{"formula": "orthorhombic La5P4As(010) slab", "sg": "Immm", "case": "12.0 Å slab", "xc": "DFT-PBEsol", "density of states within about 0.2 eV of the Fermi level [states/eV per atom]": 0.054}
{"formula": "tetragonal YPdAuAg", "sg": "I-4m2", "case": "neutral yttrium-on-silver antisite defect, 32 atoms per supercell", "xc": "DFT-r2SCAN", "density of states within about 0.4 eV of the Fermi level [states/eV per atom]": 0.454}
{"formula": "monoclinic Ni2AuAgPb4", "sg": "P2/m", "xc": "DFT-r2SCAN", "lattice constant a [Å]": 5.416, "lattice constant b [Å]": 4.315, "lattice constant c [Å]": 7.442, "density [g/cm³]": 11.95, "mean distance to the nearest neighbour [Å]": 2.721, "mean distance from Ag to its 8 nearest neighbours [Å]": 2.876}
{"formula": "monoclinic WAl4", "sg": "Cm", "case": "tantalum at the tungsten position (10-fold site), 1 of 6 replaced", "xc": "PET-OMat-S (machine-learned potential)", "substitution energy [eV]": 0.12}
{"formula": "cubic LaOH", "sg": "F-43m", "case": "fluorine at the oxygen position, 1 of 8 replaced", "xc": "DFT-PBEsol", "remark": "doubtful: the moment doesn't fit the electron count, so bands are partly filled on this k-mesh", "net spin moment of the cell [μB]": 0.554, "largest spin moment on one atom [μB]": 0.019}
{"formula": "Mg2Zn2Se3Te", "sg": "Cm", "xc": "DFT-r2SCAN", "lattice constant a [Å]": 13.82, "lattice constant b [Å]": 4.194, "lattice constant c [Å]": 7.290}
{"formula": "Ta3B2", "case": "(101)-oriented slab, roughly 9 Å in thickness, outermost Ta sites occupied by Hf", "xc": "DFT-PBEsol", "mean distance to the nearest neighbour [Å]": 2.177, "height between the outermost atoms [Å]": 8.141, "distance from a replaced site to the nearest atom of the rest of the film [Å]": 2.372}
{"formula": "tetragonal Sc2Zn2Sn(100) slab", "sg": "P4/mbm", "case": "10.2 Å slab", "xc": "DFT (LDA)", "work function [eV]": 3.66}
{"formula": "tetragonal GaAl4N2P3", "sg": "I-4m2", "xc": "DFT-r2SCAN", "remark": "doubtful: the gap is so narrow that the bands may be inverted", "hole mass (harmonic mean over directions) [m_e]": 0.318}
{"formula": "trigonal TiSi3O8", "sg": "P3m1", "xc": "DFT-HSE06", "volume [Å³ per atom]": 18.5}
{"formula": "2H-TaSe2", "sg": "P63/mmc", "case": "Ge substituting for Ta, 1 in 8", "xc": "MACE-MPA-0 (machine-learned potential)", "remark": "doubtful: it includes the strain energy of another functional's geometry", "substitution energy [eV]": 2.96}
{"formula": "monoclinic CaMnF6(010) slab", "sg": "C2/m", "case": "8.6 Å slab", "xc": "DFT-HSE06", "ionization energy [eV]": 9.57}
{"formula": "orthorhombic LuZn2(110) slab", "sg": "Imma", "case": "7.3 Å slab", "xc": "DFT-HSE06", "density of states within about 0.2 eV of the Fermi level [states/eV per atom]": 0.423}
{"formula": "tetragonal BaCuBi(110) slab", "sg": "I4_1md", "case": "10.0 Å slab", "xc": "WC", "ionization energy [eV]": 3.14}
{"formula": "chalcopyrite AgAlTe2", "case": "iridium at the silver position, 1 of 10 replaced", "xc": "DFT-r2SCAN", "lattice constant a [Å]": 6.394, "lattice constant c [Å]": 11.86, "mean distance from the doped site to its 4 nearest neighbours [Å]": 2.589, "change in volume per atom [%]": -1.330}
{"formula": "tetragonal Y3AgCu2", "sg": "P4/mmm", "xc": "DFT-r2SCAN", "formation energy [eV per atom]": -0.28}
{"formula": "trigonal Nb5Mo4(10-10) slab", "sg": "P-3m1", "case": "7.8 Å slab", "xc": "DFT-PBEsol", "density of states within about 0.2 eV of the Fermi level [states/eV per atom]": 0.902}
{"formula": "orthorhombic In5P2AsSb2", "sg": "Imm2", "xc": "PET-OMat-S (machine-learned potential)", "shear modulus (Hill average) [GPa]": 24.75, "Young's modulus (Hill average) [GPa]": 62.74, "Poisson's ratio (Hill average)": 0.267, "Vickers hardness (empirical estimate) [GPa]": 3.737, "longitudinal speed of sound in a polycrystal [km/s]": 3.893, "transverse speed of sound in a polycrystal [km/s]": 2.194}
{"formula": "tetragonal La2Pd4Zn3In", "sg": "P-4m2", "case": "neutral lanthanum self-interstitial, 30-atom supercell, elemental reference states", "xc": "DFT-r2SCAN", "remark": "doubtful: the cell's symmetry or starting geometry may have kept it from a lower structure", "formation energy [eV]": 3.26}
{"formula": "trigonal SnZrNb2S8", "sg": "P3m1", "case": "neutral sulfur vacancy (site 3 of 8), 48-atom supercell, elemental reference states", "xc": "DFT (LDA)", "remark": "doubtful: it includes the strain energy of another functional's geometry", "formation energy [eV]": 3.96}
{"formula": "RbHgF2Br", "sg": "P21/m", "xc": "DFT-r2SCAN", "remark": "doubtful", "hole mass (harmonic mean over directions) [m_e]": 6.538}
{"formula": "two-layer pseudowollastonite (CaSiO3)", "sg": "C2/c", "xc": "DFT-HSE06", "calculated widest gap near the Fermi level [eV]": 6.523, "calculated gap between filled and empty levels [eV]": 6.523}
{"formula": "monoclinic Pt6Ge3Si", "sg": "C2/m", "xc": "DFT-r2SCAN", "density of states within about 0.4 eV of the Fermi level [states/eV per atom]": 0.341}
{"formula": "Nb3CrAl2C2", "sg": "P3m1", "case": "Sn substituting for Al (15-fold site), 1 in 8", "xc": "rev-vdW-DF2", "density of states within about 0.4 eV of the Fermi level [states/eV per atom]": 0.554}
{"formula": "cubic Sc6Al2N", "sg": "Fm-3m", "xc": "r2SCAN+SOC", "volume [Å³ per atom]": 19.4}
{"formula": "Y3Sc2In2N7", "sg": "Imm2", "case": "neutral N vacancy (site 2 of 7), 28-atom cell, from the pure elements", "xc": "MACE-MPA-0+D3(BJ) (machine-learned potential)", "formation energy [eV]": 2.41}
{"formula": "monoclinic TaSn3S8", "sg": "P2/m", "case": "selenium at the sulfur position (site 1 of 4), 1 of 16 replaced", "xc": "HSE12s", "density of states within about 0.4 eV of the Fermi level [states/eV per atom]": 0.145}
{"formula": "orthorhombic La2CuSn6(010) slab", "sg": "Amm2", "case": "4.5 Å slab", "xc": "DFT-r2SCAN", "surface energy [J/m²]": 0.76}
{"formula": "Mn2Bi3", "case": "(0001)-oriented slab, roughly 9 Å in thickness, outermost Mn sites occupied by Cr", "xc": "DFT-r2SCAN", "magnetic moment [μB per atom]": 1.44}
{"formula": "orthorhombic CuSiO3", "sg": "Pmma", "case": "silver at the copper position, 1 of 8 replaced", "measured": "undoped CuSiO3 (dehydrated dioptase, R-3): band gap 3.52 eV (powder, 300 K, UV-VIS reflectance)", "xc": "DFT-r2SCAN", "remark": "not the ground state", "calculated widest gap near the Fermi level [eV]": 1.409, "calculated gap between filled and empty levels [eV]": 1.149}
{"formula": "AgIn2SbTe2", "sg": "Cmc21", "case": "(010) surface, 11.8 Å film", "xc": "r2SCAN+D4", "electron affinity [eV]": 3.97}
{"formula": "rhombohedral CdS(11-20) slab", "sg": "R3m", "case": "6.2 Å slab", "xc": "r2SCAN+D3(BJ)", "surface energy [J/m²]": 0.59}